Calculated properties

Task: estimate the HSE06 hybrid DFT result for Zr2ZnAl3 (space group R-3m).
Answer: theoretical E_gap 0.00 eV

Q: What does HSE06 hybrid DFT give for ordered In₀.₅Al₀.₅P₀.₂₅As₀.₇₅ (space group #42)?
A: The a is 8.233 angstrom, the cell parameter along the b axis is 8.259 angstrom, the length of lattice vector c is 11.69 angstrom, the crystal density is 4.508 g/cc, the avg. NN distance r_NN is 2.467 angstrom and the average distance from Al to its 4 nearest neighbors is 2.457 angstrom.

Task: estimate the GGA-PBEsol result for ordered BaGa₀.₅Al₀.₅ (space group #160).
Answer: elastic tensor component C44 2.67 GPa and Poisson's ratio ν_H in the Hill approximation 0.284

Task: estimate the v2-sregTM result for TiPtS₃Te (space group #156).
Answer: density of states within about 0.2 eV of the Fermi energy 0.396 states/eV per atom

Q: What does r2SCAN meta-GGA give for Ca2Hf3O8 (space group C2/m)?
A: The average high-frequency dielectric constant is 3.600 and the n_∞ (orientational average) is 1.897.

Q: What does MN12-SX give for AlPSe₄ (space group #82)?
A: The theoretical E_gap is 2.45 eV.

Q: What does BEEF-vdW give for Ba₃SrTaNbO₉ (space group #156)?
A: The maximum phonon frequency at Γ (simulation cell) is 802.2 cm⁻¹.

Task: estimate the r²SCAN+SOC result for Rb₂SICl₃Br₂ (space group #42) (remark: doubtful: it includes the strain energy of another functional's geometry).
Answer: heat of formation -1.07 eV per atom

Q: What does GGA-PBEsol give for Ba₂CaB₂S₆ (space group #12)?
A: The Debye temperature from elastic constants is 262.4 K.

Q: What does HSE06 hybrid DFT give for indium gallium zinc oxide (space group #160)?
A: The theoretical minimum direct energy gap is 3.012 eV.
In the lab, InGaZnO4 (R-3m) shows a band gap of 3.27 eV (powder, optical gap).

Task: estimate the r2SCAN meta-GGA result for TiNbIn (space group I4mm) (on the lattice of HfNbIn).
Answer: bulk resistivity × MFP, basal plane 9.874 10⁻¹⁶ Ω m² and ρλ product along [001] 20.79 10⁻¹⁶ Ω m²

Task: estimate the GGA-PBEsol result for NaGeAs (space group #156) (remark: doubtful).
Answer: low-frequency dielectric constant 18.6

Q: What does r2SCAN meta-GGA give for CeCuOTe (space group P4/nmm)?
A: The net magnetic moment μ is 0.25 μ_B/atom.

Q: What does GGA-PBEsol give for HfTi5C3 (space group P31m)?
A: The bulk elastic modulus is 138 GPa.

Task: estimate the r2SCAN meta-GGA result for LuTiAl₆ (space group #123).
Answer: heat of formation -0.43 eV per atom

Q: What does GGA-PBEsol give for ZnMn₃Te₄ (space group #160) (remark: not the ground state)?
A: The net magnetic moment μ is 1.86 μ_B/atom.

Task: estimate the GGA-PBEsol result for MgHg₂Zn₃S₆ (space group #156).
Answer: V/N 21.7 Å3/atom

Task: estimate the r2SCAN meta-GGA result for In₂GeS (space group #122).
Answer: heat of formation -0.35 eV per atom

Task: estimate the HSE06 hybrid DFT result for ordered Cd₀.₅Zn₀.₅S₀.₅Se₀.₅ (space group #25) (+1.2% biaxial strain parallel to (001)).
Answer: theoretical minimum direct energy gap 2.029 eV
In experiments on Cd0.5Zn0.5S0.5Se0.5 (wurtzite, P63mc), the band gap is 2.45 eV (film, 300 K, optical transmission).

Q: What does HSE06 hybrid DFT give for ScTiAuGa (space group #99) (at the lattice parameters of ScTiIrGa)?
A: The density of states within about 0.2 eV of the Fermi energy is 0.554 states/eV per atom and the mean Fermi velocity ⟨v_F⟩ is 4.178 10⁵ m/s.

Q: What does PBEsol+DMFT give for TiAuAl (space group #216) (at the lattice parameters of HfAuAl)?
A: The max. long-lived d moment (PM state) is 0.028 μB and the largest unscreened (instantaneous) d-shell local moment is 1.650 μB.

Q: What does HSE06 hybrid DFT give for Cu₃In₂Ge (space group #191)?
A: The heat of formation is 0.05 eV per atom.

Q: What does DFT-LDA give for ordered Hg₀.₇₅Mg₀.₂₅S₀.₅Se₀.₅ (space group #35)?
A: The theoretical E_gap is 0.00 eV.

Q: What does HSE06 hybrid DFT give for ordered CaIn₁.₅Ga₀.₅Te₄ (space group #6) (+2.4% biaxial strain parallel to (010)) (remark: without LO-TO splitting)?
A: The maximum zone-center phonon frequency (no LO-TO splitting) is 212 cm⁻¹.

Task: estimate the CAM-B3LYP result for TiOsIn₂ (space group #216).
Answer: theoretical minimum direct energy gap 2.248 eV

Q: What does BLYP give for SrAgGa₂Sn (space group #44)?
A: The density of states within about 0.2 eV of the Fermi energy is 0.357 states/eV per atom.

Task: estimate the HSE06 hybrid DFT result for Co₅Al₃ (space group #229).
Answer: elastic tensor component C44 131.8 GPa, largest on-site spin moment 2.290 μB, Poisson's ratio ν_H in the Hill approximation 0.104, longitudinal wave velocity of the polycrystalline aggregate 5.322 km/s, aggregate shear-wave velocity V_S 3.537 km/s and Debye temperature from elastic constants 503.9 K

Task: estimate the r2SCAN meta-GGA result for indium antimony telluride (space group #71) (under an applied pressure of 1.5 GPa) (remark: without LO-TO splitting).
Answer: maximum zone-center phonon frequency (no LO-TO splitting) 134 cm⁻¹

Q: What does PET-OMat-S (machine-learned potential) give for Ni3Co2Cu (space group P-3m1) (on the lattice of Ti3Co2Cu) (remark: without LO-TO splitting)?
A: The maximum zone-center phonon frequency (no LO-TO splitting) is 181 cm⁻¹.

Q: What does GGA-PBEsol give for Ga₃AlN₃Sb (space group #8) (-1.2% biaxial strain parallel to (001))?
A: The lowest zone-center optical phonon frequency (negative if imaginary) is 109.0 cm⁻¹.

Q: What does SCAN+rVV10 give for CrC₄ (space group #128)?
A: The net magnetic moment μ is 0.54 μ_B/atom.

Task: estimate the optB86b-vdW result for Ti₂CSi (space group #194) (+0.5% biaxial strain parallel to (0001)).
Answer: V/N 12.9 Å3/atom